| compound | space group | case | functional | remark | result | lab value |
|---|---|---|---|---|---|---|
| orthorhombic Au₄Ag intermetallic | #71 | (001) slab, thickness t = 14.7 Å | PBE+D3(BJ) | - | work function Φ 4.94 eV | - |
| tetragonal rhenium chromium oxide ReCrO₆ | #123 | - | DFT-PBEsol | doubtful | density of states within about 0.4 eV of the Fermi energy 0.288 states/eV per atom | - |
| (010)-oriented monoclinic indium gallium antimonide In₃GaSb₄ surface | #8 | thickness t = 6.9 Å | DFT-PBE | - | IP 4.61 eV | - |
| YCu | Pm-3m | - | rVV10 | - | average volume per atom 21.2 Å3/atom | - |
| trigonal Ga₃Al₅Te₂Se₃S₃ | #156 | - | PET-OMat-S+D3(BJ) (machine-learned potential) | - | formation enthalpy -0.56 eV/atom | - |
| tetragonal Pb₂TeS | #123 | - | DFT-PBE | - | calculated bandgap energy 0.00 eV | - |
| BiY₃O₄Cl₄ | - | two-dimensional crystal | RPBE | - | calculated bandgap energy 3.87 eV | - |
| trigonal K₂BiAsSnS₆ | #143 | - | GW (G0W0@PBE) | - | calculated bandgap energy 2.32 eV | - |
| orthorhombic PtSi | Pnma | (001) surface, 11.9 Å film | DFT-PBEsol | - | average nearest-neighbour interatomic distance 2.405 Å; geometric slab thickness excluding atomic radii 10.80 Å; minimum nearest-neighbour distance 2.368 Å | - |
| trigonal WNbS₂Se₂ | #156 | bismuth substitutional on tungsten, 1 out of 4 | rev-vdW-DF2 | - | unit-cell edge length a 3.419 Å; lattice parameter c 12.42 Å; average bond length at the dopant site (6 nearest neighbors) 2.735 Å; change in cell volume per atom 5.408 % | - |
| triclinic Ti₃GeAs₄O₂ | #1 | - | RPBE | - | calculated bandgap energy 0.00 eV | - |
| monoclinic aluminum chloride AlCl₃ | #12 | two-dimensional crystal, 3 ML | TPSS | - | IP 7.88 eV | - |
| monoclinic magnesium zinc oxide Mg₄Zn₃O₇ | #12 | - | HSE03 | - | calculated widest gap in the density of states around E_F 3.857 eV; calculated energy separation between the highest filled and lowest empty states 3.857 eV | - |
| (110)-oriented rock salt ScP surface | - | thickness t = 7.4 Å | DFT (LDA) | - | density of states within about 0.2 eV of the Fermi energy 0.228 states/eV per atom | - |
| monoclinic WSeS | #12 | two-dimensional crystal, 2 ML | optB86b-vdW | - | calculated bandgap energy 1.27 eV | WSeS (P3m1): optical gap 1.89 eV (film, 1 layer, 4 K, reflectance contrast and photoluminescence) |
| trigonal Al₃PAs₂ | #156 | neutral phosphorus vacancy, +1.2% biaxial strain in the (0001) plane (cubic {111}), 24-atom supercell, referenced to the pure elements | PBE+D3 | doubtful: it includes the strain energy of another functional's geometry | E_form 3.99 eV | - |